Calculated properties

Crystal	Space group	Case	Method	Result	experiment
spinel Al₂CdO₄	-	P = 4 GPa	WC	bulk modulus B 200 GPa	-
β-SnS	Cmcm	-2% biaxial strain in the (010) plane	optB88-vdW	volume 24.9 Å^3/atom	unstrained SnS (Pnma): volume 24.31 Å³/atom (diffraction)